DFT results

At the PBEsol level, Ga7AlP8 in P3m1 shows a volume of 20 Å³/atom.
At the optB88-vdW level, lead tin oxide (PbSnO₂) in P4mm, no. 99 shows a volume of 21 Å³/atom.
According to PBE, lead cadmium fluoride (PbCd₂F₆) in I4/mmm, no. 139 ((001) in-plane biaxial strain of +3%) has a volume of 16 Å³/atom.
According to GLLB-SC, magnesium zinc selenide (MgZnSe₂) in Cm, no. 8 (+2.4% uniaxial deformation along [001]) has a hole mass (harmonic mean over directions) of 0.451 m_e.
According to r2SCAN, silver copper germanide (Ag₂CuGe) in P3m1, no. 156 (under an applied pressure of 5 GPa) has a calculated band gap of 0.0 eV.
According to Stillinger-Weber (force field), cadmium mercury zinc sulfide (CdHgZn₃S₅) in R3m, no. 160 (-2.25% equibiaxial strain in (112̄0), other strain components zero) has an energy relative to the unstrained cell of 14.29 meV/atom and a mean in-plane stress, positive in tension of -4.977 GPa.
According to r2SCAN, zirconium niobium tungsten carbide (ZrNb₃WC₅) in R3m, no. 160 (remark: doubtful: it includes the strain energy of another functional's geometry) has an energy of formation of -0.6 eV/atom.
At the revPBE+D3(BJ) level, AlB₃N₃As in Pmm2, no. 25 shows an energy of formation of -0.1 eV/atom.
According to HSE06, zirconium platinum germanide (ZrPtGe) in F4̄3m, no. 216 has a calculated band gap of 1.5 eV.
According to LDA, HfS₂O₆ in Pa3̄, no. 205 has a mean electron mass of 1.09 m_e.
According to r2SCAN+D3(BJ), tin bismuth bromide (SnBiBr) in P3m1, no. 156 has a density of 6.659 g/cm³, a mean distance to the nearest neighbour of 3.042 Å, a lattice constant a of 4.473 Å, a lattice constant c of 5.865 Å and a mean distance from the Bi site to its 3 nearest neighbours of 2.902 Å.
At the PBE level, mercury zinc sulfide (HgZn₃S₄) in P3m1, no. 156 (+1.5% equibiaxial strain in (0001), other strain components zero) shows a lowest optical phonon at the zone centre (negative if imaginary) of 32.83 cm⁻¹.
According to r2SCAN, Al in R3̄c, no. 167 has a volume of 16 Å³/atom. Experiment gives Al (Fm-3m) a volume of 16.60 Å³/atom (diffraction).
According to PBEsol, In in I4̄3d, no. 220 (-3% equibiaxial strain in (001), other strain components zero) has a calculated band gap of 0.0 eV. When unstrained In (I4/mmm) is measured, the band gap is 0 eV (a metal, no gap).
At the LDA level, MnVC2 in P-6m2 (-3% uniaxial strain along [0001], other dimensions held) shows a density of states within about 0.2 eV of the Fermi level of 0.412 states/eV per atom, a mean Fermi velocity of 2.455 10⁵ m/s, an energy relative to the unstrained cell of 21.35 meV/atom and a uniaxial stress, positive in tension of -27.26 GPa.
At the TPSS level, HfTi₇Si₇Ge in Pm, no. 6 (remark: doubtful: it includes the strain energy of another functional's geometry) shows an energy of formation of -0.8 eV/atom.
According to PBE, tin platinum sulfide (SnPtS₄) in Imma, no. 74 has a hole mass (harmonic mean over directions) of 0.674 m_e.
According to PBEsol0, Cs₂PbCl₃I₃ in R3m, no. 160 has a calculated smallest direct gap of 1.071 eV.
At the PBEsol level, Ni4Ag5Sn3 in P3m1 shows a density of 10.03 g/cm³, a mean distance to the nearest neighbour of 2.621 Å, a lattice constant a of 4.418 Å, a lattice constant c of 11.07 Å and a mean distance from the Ag site to its first shell of neighbours of 2.887 Å.
According to PBEsol, Zr₃N₂O₃ in Cmc2₁, no. 36 (+2.25% equibiaxial strain in (001), other strain components zero) has a mean distance to the nearest neighbour of 2.101 Å, a shortest distance from Zr to its first shell of neighbours of 2.042 Å and a longest distance from Zr to its first shell of neighbours of 2.527 Å.
At the PBE level, vanadium molybdenum selenide (VMoSe₄) in P2₁/m, no. 11 shows a net moment of 0.1 μB/atom.
At the r2SCAN level, a sheet of SnSSe (+2.4% uniaxial strain along the shortest lattice vector) (remark: doubtful) shows an electron affinity of 5.5 eV.
At the PBEsol level, calcium hafnium oxide (CaHf₄O₈) in R3̄m, no. 166 shows a density of 7.657 g/cm³, a mean distance to the nearest neighbour of 2.129 Å, a lattice constant a of 6.285 Å, a lattice constant c of 16.77 Å and a mean distance from the Hf site to its 6 nearest neighbours of 2.124 Å.
According to PET-OMAD-S (machine-learned potential), niobium vanadium nitride (NbVN₂) in P3m1, no. 156 ((0001) in-plane biaxial strain of -0.5%) has an energy relative to the unstrained cell of 0.920 meV/atom and a mean in-plane stress, positive in tension of -3.128 GPa.
At the LDA level, 2H-WSe2 in P63/mmc shows a volume of 20 Å³/atom. Experiment gives it a volume of 20.26 Å³/atom (diffraction).
At the MACE-MPA-0 (machine-learned potential) level, yttrium aluminum oxide (Y₃AlO₆) in Cm, no. 8 shows an energy of formation of -3.5 eV/atom.
At the r2SCAN level, PbCdSeTe in R3m, no. 160 (+1.6% uniaxial deformation along [0001]) (remark: doubtful) shows a longest distance from Se to its first shell of neighbours of 3.140 Å.
According to PBEsol, iron cobalt boride (FeCoB₂) in I4̄m2, no. 119 (-0.5% uniaxial deformation along [100]) has a net moment of 0.4 μB/atom.
At the PBEsol level, indium gallium nitride (InGa₅N₆) in Cm, no. 8 (+1% uniaxial deformation along [001]) shows a volume of 12 Å³/atom.
According to MACE-MPA-0 (machine-learned potential), NiPt in R-3m has a volume of 14 Å³/atom.
At the PBE level, a sheet of GeSb2Te4 (remark: doubtful) shows an ionization energy of 4.6 eV.
According to WC, B2 PdCu in Pm3̄m, no. 221 (remark: doubtful) has a density of states within about 0.2 eV of the Fermi level of 0.649 states/eV per atom.